r2SCAN run on Cu3PS4 (space group Pmn21) finished: volume = 17.1 Å³/atom [measured: volume 17.52 Å³/atom (diffraction)]
r2SCAN run on Ca4O19P6 (space group #2) finished: shear modulus = 32 GPa, Young's modulus = 83 GPa
r2SCAN run on As4GeSiZn2 (space group #82) finished: magnetic moment = 0.00 μB/atom
derived from diffusion Monte Carlo on cohesion (with LDA's fixed nodes) and from the RPA on formation and cohesion (on r2SCAN's orbitals) run on Al2O3 (space group #36) finished: shortfall of the RPA's cohesive energy = 0.29 eV per atom